crystal & symmetry & case & method & remark & result & expt. \\
\hline
Hf$_2$NS & Pmm2, orthorhombic & - & MS2 & - & electronic density of states near the Fermi level (within about 0.2 eV) 0.465 states/eV per atom; Fermi velocity averaged over the Fermi surface 3.748 10⁵ m/s & - \\
zinc-blende Si$_{0.5}$Sn$_{0.5}$ & - & - & PBEsol & - & bulk modulus K 61 GPa & - \\
GdCuSb$_2$ & P4/nmm, tetragonal & - & PBE & - & electronic density of states near the Fermi level (within about 0.2 eV) 0.371 states/eV per atom; spin polarization near the Fermi level -15.00 %; maximum site-projected spin moment 6.743 μ_B & - \\
HfWO$_4$ & P4/mmm, tetragonal & +1.5% uniaxial strain along [001] & revPBE & - & electronic density of states near the Fermi level (within about 0.2 eV) 0.771 states/eV per atom & - \\
full-Heusler Li$_2$NaSb & Fm$\bar{3}$m, cubic & - & PBEsol & without LO-TO splitting & highest optical phonon frequency at Γ 303 cm⁻¹ & - \\
B1 indium nitride & - & - & HSEsol & - & calculated E$_g$ 0.89 eV & InN (wurtzite, P63mc): band gap = 0.7 eV (298 K, approximate) \\
TiHfSi4 & F222 & on the lattice of TiTaSi4 & PBE & - & electronic density of states near the Fermi level (within about 0.2 eV) 0.331 states/eV per atom & - \\
Ba2ZrPbO6 & P4/mmm & -3% biaxial strain in the (001) plane & PBE & doubtful & harmonic mean of the directional hole effective masses 0.827 m_0; total energy per atom referenced to zero strain 27.38 meV per atom & - \\
PdPtSi2 & Pmn21 & +3% biaxial strain in the (001) plane & r²SCAN & - & unit-cell parameter a 3.671 angstrom; cell length b 5.747 angstrom; lattice parameter c 5.847 angstrom; ρ 9.632 g cm⁻³; mean NN distance 2.434 angstrom; d$_{min}$(Pd–first shell) 2.421 angstrom & - \\
Ca$_3$SnI$_8$ & P3m1, trigonal & - & PBEsol & - & calculated E$_g$^dir 2.152 eV & - \\
SrSc$_2$SnO$_6$ & R32, rhombohedral & at 8 GPa & rigid-ion Morse (force field) & - & atomic volume 12.2 A^3/atom & - \\
ordered Ta$_{0.5}$Nb$_{0.5}$P & R$\bar{3}$m, rhombohedral & - & PBEsol & - & atomic volume 15.8 A^3/atom & - \\
La$_2$FeAlO$_6$ & R$\bar{3}$, rhombohedral & - & PBEsol & - & atomic volume 10.8 A^3/atom & - \\
IrNi$_3$Si$_8$ & P4/mmm, tetragonal & - & SevenNet-l3i5 (machine-learned potential) & doubtful: it relaxed to a cell whose proportions differ from the given one's by over 8% & atomic volume 13.9 A^3/atom & - \\
CrFePtNi & P4mm, tetragonal & - & PBE & - & total magnetic moment per atom 0.90 Bohr magnetons per atom & - \\
ordered Sn$_{0.5}$Ge$_{0.5}$TiO$_{4}$ & Pmmm & +0.8% uniaxial deformation along [001] & MACE-MPA-0 (machine-learned potential) & - & atomic volume 11.0 A^3/atom & - \\
cubic aluminum phosphide & - & +1.6% biaxial strain in the (001) plane, other dimensions held & PBEsol+D3(BJ) & - & harmonic mean of the directional hole effective masses 0.404 m_0; total energy per atom referenced to zero strain 6.104 meV per atom; half-trace of the in-plane stress tensor (compression negative) 3.039 GPa & - \\
ilmenite-type magnesium metastannate & R$\bar{3}$, rhombohedral & - & PBE & - & static dielectric constant 11.0 & MgSnO3 (phase not stated): static permittivity = 33 (ceramic, 293 K, at 1 MHz) \\
RuFe$_3$Pb$_4$ & R3, rhombohedral & - & LDA & - & ρ 12.88 g cm⁻³; mean NN distance 2.604 angstrom; unit-cell parameter a 7.649 angstrom; lattice parameter c 8.375 angstrom; average Pb-site bond length (13 nearest neighbors) 3.023 angstrom & - \\
InAlP2 & P-4m2 & - & PBE & - & calculated E$_g$ 1.57 eV & Al0.5In0.5P (alloy, F-43m): smallest direct gap = 2.69 eV (film, 5 K) \\
Pb3SnTi2O9 & Cmmm & at 1.5 GPa & PBEsol & - & atomic volume 12.5 A^3/atom & - \\
In$_2$AlSb$_2$As & P3m1, trigonal & - & PBEsol & - & heat of formation -0.12 eV per atom & - \\
LuGa$_2$AlS$_6$ & R3, rhombohedral & - & PET-MAD-S 1.6 (machine-learned potential) & - & bulk modulus K 87 GPa & - \\
NiCuAl$_2$ & P$\bar{6}$m2, hexagonal & on the lattice of AgCuAl2 & PBE & - & mean NN distance 2.643 angstrom; average Ni-site bond length (12 nearest neighbors) 2.735 angstrom & - \\